Experimentally, Y2SiO5 (C2/c) has a volume of 13.83 Å³/atom (diffraction). Within r2SCAN meta-GGA, X2-Y$_{2}$SiO$_{5}$ (space group C2/c, No. 15) is found to have a volume of 13.4 Å³ per atom.

In$_{2}$HfO$_{5}$ (space group Pnma, No. 62) was studied in HSE06 hybrid DFT, where its volume equals 12.8 Å³ per atom.

Ba$_{3}$Al$_{6}$Si$_{2}$O$_{16}$ (space group P1, No. 1) was studied in r2SCAN meta-GGA, where its volume equals 15.0 Å³ per atom.

Within r²SCAN+rVV10, CsRbCdSnTe$_{4}$ (space group Fdd2, No. 43) is found to have a volume of 41.1 Å³ per atom.